Crystal & Space group & Theory & Remark & Result & observed \\
\hline
Mn$_3$Fe$_2$Ti$_3$O$_{12}$ & P1 & r2SCAN+U & - & largest atomic moment 4.13 μB; magnetisation 0.00 T; lead of parallel spins over the best other order -83 meV per magnetic atom & - \\
Cr$_2$UO$_6$ & P-31m & r2SCAN+rVV10 & - & largest atomic moment 2.28 μB; magnetisation 0.00 T; lead of parallel spins over the best other order -52 meV per magnetic atom & - \\
Sr$_2$CoO$_3$Cl & I4mm & HSE & - & largest atomic moment 2.79 μB; magnetisation 0.00 T; lead of parallel spins over the best other order -190 meV per magnetic atom & Sr2CoO3Cl (P4/nmm): ordered moment = 2.82 μB (for Co, 3 K, neutron powder diffraction) \\
GdFe(NH$_2$)$_6$ & R-3 & r2SCAN+rVV10 & - & largest atomic moment 6.94 μB; magnetisation 0.87 T & - \\
Mn$_2$FeTaO$_6$ & R3 & r2SCAN+U & - & largest atomic moment 4.18 μB; magnetisation 0.00 T; lead of parallel spins over the best other order -64 meV per magnetic atom & - \\
LiVO$_2$ & P3m1 & r2SCAN+U & - & largest atomic moment 1.47 μB; magnetisation 0.00 T; lead of parallel spins over the best other order -40 meV per magnetic atom & - \\
CoNi$_{14}$In$_7$ & Cm & r²SCAN & the magnetic order is undecided & largest atomic moment 1.82 μB; magnetisation 0.00 T; size of the spin polarisation at Fermi level 0.0 %; lead of parallel spins over the best other order -4 meV per magnetic atom & - \\
MnTiBr$_5$ & C2/m & r2SCAN+U+rVV10 & - & largest atomic moment 4.53 μB; magnetisation 0.00 T; lead of parallel spins over the best other order -3 meV per magnetic atom & - \\
MnFe4Al2Si & P4/mmm & GGA-PBEsol & - & largest atomic moment 2.04 μB; magnetisation 0.00 T; size of the spin polarisation at Fermi level 0.0 %; lead of parallel spins over the best other order -51 meV per magnetic atom & - \\
Sr2Mn3Sb2O2 & I4/mmm & r²SCAN & - & largest atomic moment 4.02 μB; magnetisation 0.00 T; size of the spin polarisation at Fermi level 0.0 %; lead of parallel spins over the best other order -240.3 meV per magnetic atom & ordered moment = 3.4 μB (for Mn, 4 K, neutron powder diffraction) \\
CeNiAl$_4$Ge$_2$ & R-3m & r²SCAN & - & largest atomic moment 0.95 μB; magnetisation 0.00 T; size of the spin polarisation at Fermi level 0.0 %; lead of parallel spins over the best other order -8 meV per magnetic atom & - \\
CsZnFeTe$_3$ & Pmm2 & r2SCAN+rVV10 & - & largest atomic moment 3.40 μB; magnetisation 0.00 T; size of the spin polarisation at Fermi level 0.0 %; lead of parallel spins over the best other order -310 meV per magnetic atom & - \\
NiFe2VO6 & R32 & r²SCAN & - & largest atomic moment 3.72 μB; magnetisation 0.00 T; lead of parallel spins over the best other order -131 meV per magnetic atom & - \\
ThMnZnGe$_2$ & P4$_2$/mmc & r²SCAN & - & largest atomic moment 3.62 μB; magnetisation 0.00 T; size of the spin polarisation at Fermi level 0.0 %; lead of parallel spins over the best other order -40.1 meV per magnetic atom & - \\
Sr$_2$CoRuO$_6$ & C2/m & r²SCAN & - & largest atomic moment 2.83 μB; magnetisation 0.00 T; lead of parallel spins over the best other order -72 meV per magnetic atom & - \\
gadolinium aluminate (GdAlO$_3$) & Imma & GGA-PBE & - & largest atomic moment 6.80 μB; magnetisation 0.00 T; lead of parallel spins over the best other order -3.4 meV per magnetic atom & GdAlO3 (Pnma): ordered moment = 6.1 μB (for Gd, below 0.83 of the Néel temperature, neutron diffraction) \\
Li$_5$Ni$_2$NbO$_8$ & P2 & HSE & - & largest atomic moment 1.68 μB; magnetisation 0.00 T; lead of parallel spins over the best other order -1 meV per magnetic atom & - \\
SrCrTeF & P4/nmm & r²SCAN & - & largest atomic moment 3.87 μB; magnetisation 0.00 T; lead of parallel spins over the best other order -428 meV per magnetic atom & - \\
NiFeF$_6$ & P2$_1$/c & r²SCAN & - & largest atomic moment 3.95 μB; magnetisation 0.00 T; lead of parallel spins over the best other order -14 meV per magnetic atom & - \\
NpPd$_2$Ge$_2$ & P4/nmm & GGA-PBEsol & - & largest atomic moment 3.66 μB; magnetisation 0.00 T; size of the spin polarisation at Fermi level 0.0 %; lead of parallel spins over the best other order -42 meV per magnetic atom & - \\
Mn7Fe2O10 & P2 & r2SCAN+U & the magnetic order is undecided & largest atomic moment 4.03 μB; magnetisation 0.23 T; lead of parallel spins over the best other order -201.4 meV per magnetic atom & - \\
CsCo$_2$O$_4$ & I-4 & r²SCAN & - & largest atomic moment 2.74 μB; magnetisation 0.09 T; lead of parallel spins over the best other order -486 meV per magnetic atom & - \\
Mn$_7$O$_8$(AsO$_4$) & F-43m & r2SCAN+U & - & largest atomic moment 4.34 μB; magnetisation 1.58 T; size of the spin polarisation at Fermi level 100 %; lead of parallel spins over the best other order 20 meV per magnetic atom & - \\
(NH$_4$)$_2$NaVF$_6$ & Fm-3m & r²SCAN & the magnetic order is undecided & largest atomic moment 1.53 μB; magnetisation 0.00 T; lead of parallel spins over the best other order 0.0 meV per magnetic atom & - \\
TiTc2O6 & P-31m & HSE & - & largest atomic moment 1.55 μB; magnetisation 0.00 T & - \\
Ti$_2$Fe$_3$P & P6$_3$/mmc & r²SCAN & - & largest atomic moment 2.26 μB; magnetisation 0.70 T; size of the spin polarisation at Fermi level 6 % & - \\
LiLa$_2$FeO$_6$ & R-3 & r2SCAN+rVV10 & - & largest atomic moment 2.35 μB; magnetisation 0.00 T; lead of parallel spins over the best other order -13 meV per magnetic atom & - \\
AlMoO$_3$ & R-3 & HSE & - & largest atomic moment 1.30 μB; magnetisation 0.00 T & - \\
CsMo$_3$O$_8$ & P-3m1 & r2SCAN+U & - & largest atomic moment 1.65 μB; magnetisation 0.00 T; lead of parallel spins over the best other order -10 meV per magnetic atom & - \\
Cl2F4Ir & P-1, No. 2 & HSE & - & largest atomic moment 1.18 μB; magnetisation 0.00 T; lead of parallel spins over the best other order -5 meV per magnetic atom & - \\
Cu$_4$NiO$_5$ & C2/m & r²SCAN & - & largest atomic moment 1.52 μB; magnetisation 0.00 T; lead of parallel spins over the best other order -124 meV per magnetic atom & - \\
Co$_2$NiAl & P4/mmm & r²SCAN & - & largest atomic moment 1.72 μB; magnetisation 0.00 T; size of the spin polarisation at Fermi level 0.0 %; lead of parallel spins over the best other order -2 meV per magnetic atom & - \\